DFT results

ordered Mg$_{0.5}$Cd$_{0.5}$, (110) film, approximately 8 Å thick, with Pb on the outermost Cd sites
functional: r²SCAN+D3(BJ)
density of states within about 0.2 eV of the Fermi level: 0.311 states/eV per atom

(1 0 0)-oriented monoclinic Nb$_{5}$V$_{2}$ surface (space group C2/m), 4.6 Å thick film
functional: PBEsol
density of states within about 0.2 eV of the Fermi level: 1.090 states/eV per atom

2H-metallic silver
functional: LDA
density of states within about 0.2 eV of the Fermi level: 0.288 states/eV per atom
mean Fermi velocity: 13.03 10⁵ m/s

orthorhombic PtSi (space group Pnma), (001) surface, 6.0 Å film
functional: PBEsol
density of states within about 0.2 eV of the Fermi level: 0.534 states/eV per atom

WMoAs2I2 (space group Pm), 2D sheet, 1 ML
functional: PBE+D3(BJ)
density of states within about 0.2 eV of the Fermi level: 0.426 states/eV per atom

Co2B (space group I4/mcm), (101) surface, 6.5 Å film
functional: PBE
density of states within about 0.2 eV of the Fermi level: 1.219 states/eV per atom
spin polarisation near the Fermi level: -59.60 %
largest spin moment on one atom: 1.303 μB

NaCl-type lanthanum monotelluride
functional: LDA
density of states within about 0.2 eV of the Fermi level: 0.745 states/eV per atom
mean Fermi velocity: 5.977 10⁵ m/s

Co3Cu2 (space group C2/m), (001) surface, 7.9 Å film
functional: PBEsol
density of states within about 0.2 eV of the Fermi level: 1.056 states/eV per atom
spin polarisation near the Fermi level: -66.02 %
largest spin moment on one atom: 1.662 μB

(11$\bar{2}$0)-oriented trigonal LaAl$_{2}$Ge$_{2}$ surface (space group P$\bar{3}$m1), 6.5 Å thick film
functional: r2SCAN
density of states within about 0.2 eV of the Fermi level: 0.309 states/eV per atom

(10$\bar{1}$0)-oriented hexagonal MgYAg surface (space group P$\bar{6}$2m), 13.1 Å thick film
functional: r2SCAN
density of states within about 0.2 eV of the Fermi level: 0.875 states/eV per atom

(0 1 0)-oriented monoclinic AgCu$_{2}$Sn surface (space group P2$_{1}$/m), 8.9 Å thick film
functional: WC
density of states within about 0.2 eV of the Fermi level: 0.293 states/eV per atom

TiMo5 (space group P4/mmm), (101) surface, 9.0 Å film
functional: LDA
density of states within about 0.2 eV of the Fermi level: 0.934 states/eV per atom

(0 0 1)-oriented orthorhombic Ti$_{2}$Pd$_{3}$ surface (space group Cmcm), 9.1 Å thick film
functional: PBEsol
density of states within about 0.2 eV of the Fermi level: 0.898 states/eV per atom

rock-salt InSe (space group Fm-3m), (110) surface, 4.2 Å film
functional: r2SCAN
density of states within about 0.2 eV of the Fermi level: 0.442 states/eV per atom

tetragonal CaPd$_{2}$As$_{2}$ (space group I4/mmm)
functional: PBEsol
density of states within about 0.2 eV of the Fermi level: 0.366 states/eV per atom

orthorhombic ZrTa$_{2}$C$_{3}$ (space group Immm)
functional: PBE
density of states within about 0.2 eV of the Fermi level: 0.295 states/eV per atom

LaO (space group Fm-3m), (110) surface, 9.0 Å film
functional: PBEsol
density of states within about 0.2 eV of the Fermi level: 0.687 states/eV per atom

monoclinic CSi$_{2}$ (space group C2/m)
functional: PBE
density of states within about 0.2 eV of the Fermi level: 0.194 states/eV per atom

(1 1 0)-oriented orthorhombic Co$_{3}$Fe$_{2}$Ni surface (space group Pmm2), 6.0 Å thick film
functional: PBEsol
density of states within about 0.2 eV of the Fermi level: 1.111 states/eV per atom
spin polarisation near the Fermi level: -70.94 %
largest spin moment on one atom: 2.739 μB

(0 0 1)-oriented tetragonal WNbSi$_{4}$ surface (space group I4$_{1}$/amd), 16.0 Å thick film
functional: PBE
density of states within about 0.2 eV of the Fermi level: 0.361 states/eV per atom

MgMnGe (space group P4/nmm)
functional: RPBE
density of states within about 0.2 eV of the Fermi level: 0.575 states/eV per atom
spin polarisation near the Fermi level: -30.24 %
largest spin moment on one atom: 2.242 μB
measured: ordered moment 2.9 μB (powder, for Mn, 2 K, neutron diffraction)

SrZn2AsSb (space group P3m1)
functional: PBE
density of states within about 0.2 eV of the Fermi level: 0.034 states/eV per atom

GeSi4C (space group P3m1), (11-20) surface, 7.2 Å film
functional: PBEsol
density of states within about 0.2 eV of the Fermi level: 0.240 states/eV per atom

(1 1 0)-oriented orthorhombic TiTaSi$_{4}$ surface (space group F222), 6.3 Å thick film
functional: PBE
density of states within about 0.2 eV of the Fermi level: 0.666 states/eV per atom